- MoNiP (P-62m): HSE06 volume per atom 12.0 Å³/atom [measured: volume = 12.24 Å³/atom (diffraction)]
- Sc3RhGaAl2Sn2 (Amm2): PET-OMat-S (machine-learned potential) volume per atom 19.9 Å³/atom
- Zr3CN (Imm2): BEEF-vdW volume per atom 15.3 Å³/atom
- Co2Pd2Ni5 (C2/m): EAM (force field) volume per atom 12.0 Å³/atom